We ran DFT (r2SCAN) on Sn3AgTi5 [P63/mcm, no. 193] and found that its E_form is -0.33 eV per atom.
We ran DFT (r2SCAN) on Co4Fe3Ge2 (01-13) [P-3m1, no. 164] and found that its energy of adsorption of H2O (r²SCAN meta-GGA) is -0.49 eV, its energy of adsorption of NH3 (r²SCAN meta-GGA) is -0.90 eV and its H2O adsorption energy minus NH3 adsorption energy with the r2SCAN meta-GGA functional is 0.414 eV.
When Al24AgTi7 [P4/mmm, no. 123] is calculated with r2SCAN, harmonic, the lowest optical phonon frequency ω_opt(Γ) in r2SCAN (< 0 if imaginary) is 67 cm⁻¹, the max. phonon frequency at q = 0 (r2SCAN, without NAC) is 378 cm⁻¹, the min. cell-doubling phonon freq. (r2SCAN, imaginary as negative) is 60 cm⁻¹, the largest imaginary phonon frequency (r2SCAN, given as negative, 0 if none) is 0 cm⁻¹, the ω_max (r2SCAN) is 383 cm⁻¹ and the average phonon frequency ⟨ω⟩ calculated with r2SCAN is 255 cm⁻¹.
When Ni3Gd2 [Cmce, no. 64] is calculated with DFT (r2SCAN), the equilibrium crystal shape (ECS) elongation is 1.05, the equilibrium crystal shape (ECS) flatness is 1.166, the Wulff area fraction of the main facet family is 31 %, the Wulff-shape surface energy Σγ_hkl A_hkl/ΣA_hkl is 1.37 J/m^2, the formation energy of a 5 nm nanoparticle is -0.135 eV per atom and the Wulff shape sphericity Ψ is 0.96.
When SnCdCu2Te3S (010) [Cm, no. 8] is calculated with DFT (r2SCAN) (remark: on (010), next to Cu), the DFT-r2SCAN reaction barrier for CH4 dissociation from the adsorbed molecular precursor is 1.84 eV, the dissociative adsorption barrier of gas-phase CH4 (r2SCAN) is 1.705 eV and the r²SCAN transition state energy for dissociative chemisorption of CH4 is 1.70 eV.
When Al3V12C8 [P63/mcm, no. 193] is calculated with DFT (r2SCAN), the net magnetization is 0.00 Bohr magnetons per atom.
When ZnPdTi4 [P4/mmm, no. 123] is calculated with r2SCAN+rVV10, the crystallographic density Dx is 6.35 g/cm^3, the decomposition energy (negative if stable) is -5 meV atom⁻¹, the E_coh is 4.62 eV per atom and the total DOS at the Fermi energy is 0.70 per eV per atom.
In the lab, MoC (P-6m2) shows a formation enthalpy of -8.4 kJ/mol (simple hexagonal, 298 K). When WC-type molybdenum monocarbide is calculated with r2SCAN+rVV10, the E_form is -0.19 eV per atom.
We ran r2SCAN+rVV10 on IrSc6O12 [R-3, no. 148] and found that its net magnetization is 0.00 Bohr magnetons per atom.
We ran DFT (r2SCAN) on SnHf4N3 (10-10) [P63/mmc, no. 194] and found that its surface energy is 1.75 J/m^2.
We ran r2SCAN+rVV10 on Sr2SiS4 (010) [P21/m, no. 11] and found that its surface energy is 0.50 J/m^2.
In the lab, Cd(NO3)(OH)·H2O (Pbca) shows a volume of 10.44 Å³/atom (diffraction). We ran HSE06+D3 on Cd(NO3)(OH)·H2O [Pbca, no. 61] and found that its volume is 10.5 Å^3/atom.
When HgAg4Ge2S7 [Cc, no. 9] is calculated with DFT (r2SCAN), the optical dielectric constant calculated with r2SCAN is 7.19.
When BaLaCuS3 [Pnma] is calculated with hybrid DFT (HSE06), the theoretical energy band gap is 1.90 eV.
When Zr3GeO8 (001) [I-42m, no. 121] (sites: 1) is calculated with the study of adsorption in the RPA (on RPBE's orbitals and r2SCAN's structures), the RPA adsorption energy of H2O is -1.16 eV.
We ran DFT (r2SCAN) on Ta2MgN3 [P63/mcm, no. 193] and found that its volume is 10.2 Å^3/atom.
We ran DFT (r2SCAN) on Cr3Mo2C2 [C2/m, no. 12] and found that its crystallographic density Dx is 8.41 g/cm^3, its decomposition energy (negative if stable) is 139 meV atom⁻¹, its E_coh is 5.23 eV per atom and its total DOS at the Fermi energy is 0.60 per eV per atom.
We ran DFT (r2SCAN) on TaHfN [P4/nmm, no. 129] and found that its E_form is -1.23 eV per atom.
When the (321) surface of Nb3Sb [Pm-3n] is calculated with DFT (r2SCAN), the surface energy is 2.13 J/m^2.
In experiments on ZnSe (F-43m), the shear modulus is 29.1 GPa. In experiments on ZnSe (cubic, F-43m), the Young's modulus is 67.2 GPa. We ran DFT (r2SCAN) on wurtzite zinc monoselenide [P63mc, no. 186] and found that its shear modulus G is 30 GPa and its Young's modulus of elasticity is 77 GPa.
We ran hybrid DFT (HSE06) on MgKP [P4/nmm, no. 129] and found that its theoretical lowest direct bandgap is 2.54 eV.
We ran DFT (r2SCAN) on Mg2InSbO6 [R3] and found that its E_form is -2.25 eV per atom.
We ran DFT (r2SCAN) on IrZrHf2N [Cmcm, no. 63] and found that its γ (most stable face and termination) is 1.92 J/m^2.
When a neutral Te-site vacancy in BiNaGeTe3 [P3m1, no. 156] (Te-rich) is calculated with r2SCAN+rVV10, the formation energy E_f is 1.87 eV.